NiRuSi (F-43m)
functional: PBE
remark: without LO-TO splitting
highest zone-center phonon frequency: 282 cm⁻¹

HfN$_{3}$Nb$_{2}$ (P4/mmm)
functional: AM05
volume: 10.8 Å³ per atom

HfPtSe$_{6}$Zr (P3m1)
functional: PBE+D3(BJ)
density: 7.542 g/cm³
mean distance to the nearest neighbour: 2.622 Å
lattice constant a: 3.724 Å
lattice constant c: 17.21 Å
mean distance from the Zr site to its 6 nearest neighbours: 2.686 Å

Al$_{2}$GaN$_{3}$ (C222), under 5 GPa pressure
functional: PBEsol
calculated smallest direct gap: 3.339 eV
experiment: Al2GaN3 (alloy, P63mc): band gap 4.87 eV (film, optical transmittance and reflectance)